DFT results

Formula & Space group & Case & measured & Theory & Remark & V/N [Å^3/atom] \\
\hline
ScAu₂Sn & I4/mmm, #139 & - & - & r2SCAN & - & 19.6 \\
GaSbSeTe₂ & C2/m, #12 & - & - & rVV10 & - & 31.9 \\
Pd₃In & Pm3̄m, #221 & - & - & optB88-vdW & - & 16.6 \\
cinnabar (mercuric sulfide) & - & +0.8% biaxial strain in the (11-20) plane & unstrained HgS (P3221): volume 23.55 Å³/atom (diffraction) & PET-MAD-S 1.6+D3(BJ) (machine-learned potential) & - & 24.2 \\
wurtzite indium(III) phosphide & - & +0.75% uniaxial strain along [1-100] & unstrained InP (F-43m): volume 25.41 Å³/atom (diffraction) & HSE06 & - & 25.7 \\
Rb₂PtS₂ & Immm, #71 & - & volume 26.33 Å³/atom (diffraction) & PBEsol & - & 25.6 \\
InAl₆Sb₃As₄ & C2/m, #12 & at 4 GPa & - & MACE-MPA-0 (machine-learned potential) & - & 20.2 \\
InGa2AlO6 & R-3 & at 5 GPa & - & PBEsol & - & 10.3 \\
InBi2Te & P-1 & - & - & PET-OMat-S (machine-learned potential) & - & 35.0 \\
ordered Mg₀.₅Zn₀.₅Te & Pmc2₁, #26 & -1.2% biaxial strain in the (100) plane & - & CHGNet 0.3.0 (machine-learned potential) & - & 31.6 \\
CdI2-type silicon disulfide & P3̄m1, #164 & -1% uniaxial strain along [11-20] & unstrained SiS2 (I-42d): volume 21.34 Å³/atom (diffraction) & PET-OMat-S+D3(BJ) (machine-learned potential) & - & 17.9 \\
Cs8AsPI2 & C2/m & - & - & r2SCAN & - & 58.0 \\
β-cristobalite silicon dioxide & I4̄2d, #122 & - & SiO2 (P3221): volume 13.03 Å³/atom (diffraction) & PBEsol+D3 & doubtful: it relaxed to a cell whose proportions differ from the given one's by over 8% & 13.0 \\
RbLiS & P6̄m2, #187 & - & RbLiS (P4/nmm): volume 23.67 Å³/atom (diffraction) & LDA & - & 23.2 \\
SrMg₂H₆ & P3̄1m, #162 & -1.5% biaxial strain in the (11-20) plane & - & PET-MAD-S 1.6 (machine-learned potential) & - & 12.7 \\
calcium hydride & Fm3̄m, #225 & - & CaH2 (Pnma): volume 12.25 Å³/atom (150 K, diffraction) & PBEsol & - & 12.9 \\
MgLaCu₂ & R3̄m, #166 & - & - & LDA & - & 19.3 \\
KNa2POS3 & Cm & +3% biaxial strain in the (001) plane & - & PBEsol & - & 22.0 \\
AlB2-type TaB2 & P6/mmm & - & volume 8.81 Å³/atom (diffraction) & SCAN & - & 9.0 \\
TiMo3 & Fm-3m & - & - & r2SCAN+D3(BJ)-ATM & - & 15.4 \\
In₂AlN₃ & P3̄m1, #164 & -2.4% biaxial strain in the (0001) plane & - & SG4 & - & 10.7 \\
CsLiSe & P4/nmm & - & - & LDA & - & 26.6 \\
Ti₂NbIr & P4₂/mmc, #131 & - & - & r2SCAN & - & 16.1 \\
L12 CrPd₃ & Pm3̄m, #221 & - & - & PBEsol & - & 14.2 \\